We ran GGA-PBEsol on 15R-zinc(II) sulfide (at 6 GPa) and found that its lattice parameter along the a axis is 3.702 Å, its lattice parameter c is 45.48 Å, its ρ_calc is 4.497 g/cm3, its mean NN distance is 2.268 Å, its minimum distance from S to its nearest neighbors is 2.267 Å and its longest S–neighbour distance in the first coordination sphere is 2.273 Å. In experiments on ZnS (15R, R3m) at ambient pressure, a = 3.82, c = 46.8 Å (hexagonal axes). In experiments on ZnS (wurtzite, P63mc) at ambient pressure, the density is 4.0859 g/cm³ (298 K, X-ray diffraction). When monoclinic ScLuTa₂O₈ (P2) (uniaxially strained by +3% along [001]) is calculated with GGA-PBE, the lattice parameter along the a axis is 4.875 Å, the unit-cell parameter b is 5.762 Å, the lattice parameter c is 5.372 Å, the ρ_calc is 7.819 g/cm3, the mean NN distance is 1.988 Å and the minimum distance from O to its nearest neighbors is 1.908 Å. We ran GGA-PBEsol on monoclinic Ti₃Ni₃Al₂ (Pm) (biaxially strained by -1% in the (001) plane) and found that its lattice parameter along the a axis is 5.008 Å, its unit-cell parameter b is 4.128 Å, its lattice parameter c is 5.328 Å, its ρ_calc is 5.887 g/cm3, its mean NN distance is 2.482 Å and its minimum distance from Al to its nearest neighbors is 2.477 Å. When trigonal MnSnN₂ (P3m1) (biaxially strained by -0.75% in the (0001) plane) is calculated with rev-vdW-DF2, the lattice parameter along the a axis is 3.126 Å, the lattice parameter c is 6.865 Å, the ρ_calc is 5.764 g/cm3, the mean NN distance is 1.924 Å, the minimum distance from N to its nearest neighbors is 1.818 Å and the longest N–neighbour distance in the first coordination sphere is 1.862 Å. We ran GGA-PBE on orthorhombic Na₃NiSb₂ (Ibam) and found that its lattice parameter along the a axis is 9.003 Å, its unit-cell parameter b is 11.80 Å and its lattice parameter c is 6.248 Å. When hexagonal carbon dioxide (CO₂) (P6₂22) (at 9 GPa) is calculated with r²SCAN, the lattice parameter along the a axis is 4.192 Å, the lattice parameter c is 4.594 Å, the ρ_calc is 3.136 g/cm3, the mean NN distance is 1.372 Å and the smallest separation between any carbon atom and another atom is 1.372 Å. When CO2 (dry ice, Pa-3) at ambient pressure is measured, the density is 1560 kg/m³, or 1.56 g/cm³. We ran GGA-PBEsol on MoCo3GeSi3 (R3) (at 6 GPa) and found that its lattice parameter along the a axis is 6.332 Å, its lattice parameter c is 8.071 Å, its ρ_calc is 7.636 g/cm3, its mean NN distance is 2.310 Å, its minimum distance from Mo to its nearest neighbors is 2.413 Å and its longest Mo–neighbour distance in the first coordination sphere is 2.815 Å. We ran GGA-PBE on tetragonal moly disilicide (biaxially strained by -0.75% in the (110) plane) and found that its lattice parameter along the a axis is 3.208 Å, its lattice parameter c is 7.810 Å, its ρ_calc is 6.286 g/cm3, its mean NN distance is 2.586 Å, its minimum distance from Mo to its nearest neighbors is 2.599 Å and its longest Mo–neighbour distance in the first coordination sphere is 2.619 Å. In the lab, unstrained MoSi2 (C11b, I4/mmm) shows a = 3.19, c = 7.83 Å. In the lab, unstrained MoSi2 (tetragonal, I4/mmm) shows a density of 6.24 g/cm³ (theoretical density). We ran r²SCAN on monoclinic Ta₃VO₁₀ (Pm) (uniaxially strained by +1% along [100]) and found that its lattice parameter along the a axis is 3.935 Å, its unit-cell parameter b is 3.787 Å, its lattice parameter c is 12.68 Å, its ρ_calc is 6.626 g/cm3, its mean NN distance is 1.840 Å and its minimum distance from V to its nearest neighbors is 1.601 Å. We ran PBE+D3(BJ) on hexagonal tungsten disulphide (WS₂) (P6₃/mmc) (uniaxially strained by -0.75% along [1-100]) and found that its lattice parameter along the a axis is 3.137 Å, its lattice parameter c is 12.14 Å, its ρ_calc is 7.921 g/cm3, its mean NN distance is 2.402 Å, its minimum distance from W to its nearest neighbors is 2.402 Å and its longest W–neighbour distance in the first coordination sphere is 2.407 Å. As measured, unstrained WS2 (hexagonal 2H, P63/mmc) has a = 3.153, c = 12.343 Å (powder, 300 K, X-ray PDF refinement). As measured, unstrained WS2 (hexagonal, P63/mmc) has a density of 7.5 g/cm³ (298 K). When orthorhombic Pd₅In₃ (Pbam) (biaxially strained by +0.5% in the (010) plane) is calculated with GGA-PBE, the lattice parameter along the a axis is 5.778 Å, the unit-cell parameter b is 11.27 Å, the lattice parameter c is 4.266 Å, the ρ_calc is 10.48 g/cm3, the mean NN distance is 2.769 Å and the minimum distance from Pd to its nearest neighbors is 2.727 Å. In experiments on Pd5In3 (Pbam), a = 5.6, b = 11.02, c = 4.239 Å (diffraction, on the paper's own axes). We ran PBE+U on Na2Mn2Nb4O13 (C2/m) and found that its lattice parameter along the a axis is 16.34 Å, its unit-cell parameter b is 3.858 Å, its lattice parameter c is 9.769 Å and its interaxial angle β in the conventional cell is 98.00 deg.